Simulation summary

Zr2AuCu (Cmmm); GGA-PBEsol; theoretical band gap 0.00 eV
AuRhCu2 (P4/mmm); HSE (remark: doubtful: it relaxed to a cell whose proportions differ from the given one's by over 8%); theoretical band gap 0.00 eV
α-zinc orthovanadate; r²SCAN; theoretical band gap 3.07 eV; vs observed: band gap 2.96 eV (powder, UV-vis absorption edge with integrating sphere)
TiVTa6 (P4/mmm); r²SCAN+SOC; theoretical band gap 0.00 eV